| Compound | Symmetry | Case | Functional | Remark | Result | experimental value |
|---|---|---|---|---|---|---|
| terbium lanthanum telluride (TbLaTe6) | - | freestanding sheet, biaxial strain ε_∥ = +1.6% | r²SCAN | - | net moment 0.75 μB per atom | - |
| niobium ruthenium oxide (NbRuO4) | #65 | - | PBE+U | - | volume 11.5 Å³ per atom | - |
| calcite-type MgCO3 | - | - | PBE0@PBE | - | theoretical band gap 7.89 eV | - |
| copper manganese antimonide (CuMnSb) | #119 | +2% (100) biaxial strain | rev-vdW-DF2 | - | net moment 0.00 μB per atom | - |
| 3C-SiC | #216 | - | GGA-PBE | - | mean electron mass 0.30 electron masses | electron mass 0.31 m_e (zincblende) |
| SiGe | #44 | - | GFN1-xTB (tight binding) | - | bulk modulus 76 GPa | - |
| GeSe | - | freestanding sheet, biaxial strain ε_∥ = +1.5% | PET-OMat-S (machine-learned potential) | without LO-TO splitting | top optical phonon 235 cm⁻¹ | - |
| As2Se3 | #14 | - | SevenNet-0+D3(BJ) (machine-learned potential) | - | volume 23.4 Å³ per atom | volume 25.93 Å³/atom (diffraction) |